Formula	Symmetry	System	experiment	Method	Calculated E$_{g}$ [eV]
ordered Hf$_{1.5}$Zr$_{1.5}$N$_{2}$O$_{3}$	No. 8	-	-	GGA-PBE	2.78
scheelite-type CaMoO$_{4}$	No. 88	(001) plane strained biaxially by -0.5%	unstrained CaMoO4 (tetragonal scheelite, I41/a): band gap 4.5 eV (single crystal, optical absorption)	GGA-PBEsol	3.37